crystal  symmetry  method  remark  result  experimental value
AlB2-type ScB2  P6/mmm  BEEF-vdW  -  polycrystalline shear modulus G 198 GPa; Young's modulus of a randomly oriented polycrystal 442 GPa; orientation-averaged Poisson's ratio 0.119; elastic constant C11 500 GPa; elastic constant C12 49.3 GPa; elastic constant C13 69.8 GPa  Young's modulus = 480 GPa (experiment quoted from Levchenko et al.)
K3SmAs2S8  C2/c  HSEsol  -  cell length a 10.336 angstrom; lattice constant b 18.930 angstrom; length of lattice vector c 8.885 angstrom; unit-cell angle β 117.50 degrees  -
L12 TiRh3  -  r2SCAN+rVV10  -  cell length a 3.809 angstrom  a = 3.823 Å (AuCu3 type, alloys with 73 to 80 at.% Rh)
rock-salt RbCl  Fm-3m  PBEsol  without LO-TO splitting  maximum zone-center phonon frequency (no LO-TO splitting) 113 1/cm  RbCl (Fm-3m): highest zone-centre phonon = 118 cm⁻¹ (film, far-infrared transmission)
Ba2V2Te2O11  P2_1/m, #11  vdW-DF2  -  cell length a 7.711 angstrom; lattice constant b 7.865 angstrom; length of lattice vector c 9.851 angstrom; unit-cell angle β 93.71 degrees  -
α-Zr  P63/mmc  r2SCAN0  -  mean atomic volume 24 A^3/atom  volume = 23.28 Å³/atom (diffraction)
CsErZnSe3  Cmcm, #63  MS2  -  cell length a 4.102 angstrom; lattice constant b 16.077 angstrom; length of lattice vector c 10.794 angstrom  a = 4.117, b = 15.816, c = 10.857 Å (153 K, diffraction, on the paper's own axes)
Ga2Sn2S5  Pna2_1, #33  HSE06+D3  -  formation energy -0.7 eV atom⁻¹  -
K3B6O10Br  R3m, #160  rVV10  -  calculated band gap Eg 4.9 eV  -
vulcanite CuTe  Pmmn, #59  HSEsol  -  cell length a 3.057 angstrom; lattice constant b 4.076 angstrom; length of lattice vector c 7.124 angstrom  a = 3.1, b = 4.02, c = 6.86 Å (diffraction, on the paper's own axes)
1:2 ordered perovskite Ba3MgNb2O9  -  HSE06+D3  of the electrons alone, at long wavelengths  n 2.07; birefringence δ 0.0275  -
rock-salt NaF  -  HSEsol  -  formation energy -2.8 eV atom⁻¹  formation enthalpy = -576.5 kJ/mol (rocksalt, 298 K)
skutterudite CeRu4Sb12  -  r2SCAN0  -  mean atomic volume 23 A^3/atom  -
monoclinic WO3  P2_1/c, #14  PBE+D3  D3 may have made this false  cell length a 7.418 angstrom; lattice constant b 7.631 angstrom; length of lattice vector c 10.865 angstrom; unit-cell angle β 132.99 degrees  a = 7.297, b = 7.528, c = 7.68 Å (monoclinic, powder, P21/n setting, XRD Rietveld refinement, on the paper's own axes)
orthorhombic BeSiN2  Pna21  RPBE  -  elastic constant C33 484 GPa; elastic constant C44 151 GPa; elastic constant C66 176 GPa  -
pyrochlore Nd2Zr2O7  -  B3LYP  4f levels left out  calculated band gap Eg 5.5 eV  -